Computed values

| compound | space group | system | functional | remark | result | experimental value |
|---|---|---|---|---|---|---|
| ordered Zr₀.₅Ti₀.₅TaN₂ | Pmm2 | Mo incorporated on the Ti sublattice, 1 of 4 replaced | HSE06 | - | D(E) averaged from about 0.4 eV below to about 0.4 eV above E_F 0.243 states/eV per atom | - |
| CaRh₃O₄ | Pm-3n | - | HSE06 | - | D(E) averaged from about 0.4 eV below to about 0.4 eV above E_F 0.420 states/eV per atom | - |
| MnP-type IrSi | Pnma | (110) surface, 8.4 Å film | PBEsol | - | D(E) averaged from about 0.2 eV below to about 0.2 eV above E_F 0.457 states/eV per atom | - |
| (100)-oriented EuPdGe₃ surface | I4mm | 8.9-Å-thick slab | HISS | - | D(E) averaged from about 0.2 eV below to about 0.2 eV above E_F 0.301 states/eV per atom; largest on-site spin moment 6.970 Bohr magnetons | - |
| (11-20)-oriented CaLaNi₄Ge₂ surface | P-6m2 | 10.2-Å-thick slab | HSEsol | - | workfunction 3.58 eV | - |
| ordered In₀.₅Ga₀.₅S₀.₂₅Se₀.₇₅ | P1 | neutral Ga monovacancy (site 3 of 4), 32-atom supercell, elemental reference states | MACE-MPA-0+D3(BJ) (machine-learned potential) | - | energy of formation 2.08 eV | - |
| Hf₃Zn₃N | Fd-3m | Ga incorporated on the Zn sublattice (12-fold site), 1 of 12 replaced | vdW-DF-cx | doubtful: it includes the strain energy of another functional's geometry | substitutional energy -0.23 eV | - |
| ordered Cd₀.₆Zn₀.₄S | Imm2 | - | M11 | - | calculated widest band gap in the vicinity of the Fermi level 7.390 eV; calculated HOMO-LUMO gap 7.390 eV | - |
| monoclinic Ba₂BiTaO₆ | - | Ru incorporated on the Bi sublattice, 1 of 4 replaced | BLYP | - | total spin moment m_s of the cell 1 Bohr magnetons; largest on-site spin moment 0.701 Bohr magnetons | - |
| β-SrCN2 | R-3m | - | PBEsol | - | mean atomic volume 16.9 Å³/atom | volume 17.12 Å³/atom (293 K, diffraction) |
| cadmium selenide (CdSe) | P4₂/mnm | - | HSE06 | - | calculated band gap E_g 1.68 eV | CdSe (wurtzite, P63mc): band gap 1.73 eV (at Γ) |
| ordered In₀.₆Ga₀.₄P₀.₆Sb₀.₄ | Cm | - | HISS | doubtful | hole conductivity effective mass (directional harmonic mean) 0.157 m₀ | - |